Computed values

Crystal  Space group  Case  Functional  Remark  Result  experimental value
TaRh  P2_1/m, no. 11  -  LDA  doubtful: it includes the strain energy of another functional's geometry  total energy with respect to the P4/mmm structure 15.92 meV per atom  -
ZrNbSn2Sb2  P4mm  -  HSE06  without LO-TO splitting  highest phonon wavenumber at q = 0 (without LO–TO splitting) 227 cm⁻¹  -
Hf2GaSb3  P-4m2, no. 115  at 3 GPa  r2SCAN  -  volume change -2.793 %  -
Sc2Ni2Ge  Immm, no. 71  -  vdW-DF2  -  mean atomic volume 16.9 Å³ per atom  -
Mg2GaSi  Amm2  -1.5% uniaxial strain along [100]  PBEsol  -  minimum optical phonon frequency ω_min at the Γ point (imaginary modes negative) 120.8 cm⁻¹  -
ZrTaSnS6  P3m1, no. 156  -  rVV10  -  ΔEf -1.08 eV per atom  -
Fr2LuInI6  Fm-3m  -  r2SCAN+D4  -  mean high-frequency relative permittivity 3.992; isotropically averaged refractive index n(λ → ∞) 1.998; Δn (ne − no) 0.000  -
MgRh2In  Fm-3m  -  r2SCAN  -  calculated density 9.195 g cm⁻³; nearest-neighbor distance averaged over all atoms 2.725 Å; lattice parameter a 6.293 Å; average of the 8 shortest interatomic distances from the Rh site 2.725 Å  -
Cs2SiS3  C2/m, no. 12  -  optB88-vdW  -  mean atomic volume 32.9 Å³ per atom  -
AuBiOSe  Cmme, no. 67  -  SCAN  -  DOS within ~0.2 eV of EF 0.029 states/eV per atom  -
ScSnTe  P4/nmm, no. 129  at 1 GPa  PBEsol  without LO-TO splitting  highest phonon wavenumber at q = 0 (without LO–TO splitting) 205 cm⁻¹  -
ordered Sr0.25Ca0.75O  Pm-3m, no. 221  +3% biaxial strain in the (001) plane  PET-OMat-S (machine-learned potential)  -  strain energy 15.84 meV per atom; average in-plane normal stress (+ tensile, − compressive) 5.203 GPa  -
KTlSeS  Ima2, no. 46  +1.5% uniaxial strain along [010]  HISS+SOC  -  theoretical E_gap 2.39 eV  -
ZrGe  Cmcm  -1.5% biaxial strain in the (001) plane  HSE12  -  DOS within ~0.2 eV of EF 0.258 states/eV per atom; mean Fermi speed 4.583 10⁵ m/s; strain energy 6.917 meV per atom; average in-plane normal stress (+ tensile, − compressive) -4.014 GPa  -
ordered Ba0.5Ca0.5Se  R-3m, no. 166  on the lattice of BaCaTe2  PBEsol  -  theoretical E_gap 2.05 eV  -
ZrPtGe  P21/m  -  BEEF-vdW  -  ΔEf -0.51 eV per atom  -
BaSrCa2Sb2O  I4mm  -  BLYP  -  mean atomic volume 30.9 Å³ per atom  -
Ba2CaMg6Sb6  P-31m, no. 162  -  HSE06  -  theoretical E_gap 1.42 eV  -
Ca3WO6  C2/m, no. 12  +3% uniaxial strain along [100], other dimensions held  HSE06  -  theoretical E_gap 4.52 eV  unstrained Ca3WO6 (P21/c): band gap = 3.6 eV (powder, diffuse reflectance)
HfPdZn2  F-43m  -  MACE-MPA-0 (machine-learned potential)  -  mean atomic volume 16.3 Å³ per atom  -
L10 MnPd  -  -  optB88-vdW  not the ground state  net magnetic moment μ 2.20 μB/atom  -
SnGe4C  I-4m2  at 1 GPa  SOGGA  -  DOS within ~0.2 eV of EF 0.254 states/eV per atom  -
Sc2HfGa5  I4mm, no. 107  -  LDA  -  mean atomic volume 17.0 Å³ per atom  -
BaAl2Sn3  P6/mmm, no. 191  -  SevenNet-0 (machine-learned potential)  -  mean atomic volume 27.9 Å³ per atom  -